Calculated properties

Q: What does DFT-r2SCAN give for Cs4TlCl5 [I4]?
A: The mean atomic volume is 41.0 Å³ per atom.

Q: What does DFT-r2SCAN give for NaGaO2 (sodium gallate) [I-42d] (-3% biaxial strain in the (100) plane)?
A: The mean atomic volume is 12.3 Å³ per atom.
Measurements on unstrained NaGaO2 (Pna21) find a volume of 13.12 Å³/atom (diffraction).

Task: estimate the DFT-PBEsol result for MgVFe4 [F-43m] (remark: doubtful).
Answer: mean atomic volume 12.1 Å³ per atom

Task: estimate the DFT-r2SCAN result for BaPtO3 (barium platinate) [C2/m].
Answer: mean atomic volume 15.4 Å³ per atom

Q: What does PET-OMAD-S (machine-learned potential) give for Sr6SiGeO2 [Imm2] (at 1.5 GPa)?
A: The mean atomic volume is 24.2 Å³ per atom.

Q: What does GFN1-xTB (tight binding) give for SnGe2 [P-3m1] (+1% biaxial strain in the (0001) plane)?
A: The mean atomic volume is 27.3 Å³ per atom.

Task: estimate the DFT-r2SCAN result for LaHgPO [P4/nmm].
Answer: mean atomic volume 20.0 Å³ per atom

Q: What does DFT-r2SCAN give for HfZr2TiO8 [P-42m] (+1% biaxial strain in the (100) plane)?
A: The mean atomic volume is 11.0 Å³ per atom.

Task: estimate the DFT-HSE06 result for Hf2NbAs [P4/mmm].
Answer: mean atomic volume 18.9 Å³ per atom

Task: estimate the DFT (LDA) result for TlSnF3 [R-3].
Answer: mean atomic volume 18.6 Å³ per atom

Q: What does DFT-HSE06 give for Ca3Sn2PbSe6 [C2/m]?
A: The mean atomic volume is 27.2 Å³ per atom.

Task: estimate the DFT-r2SCAN result for SnHgS2 [R3m].
Answer: mean atomic volume 26.6 Å³ per atom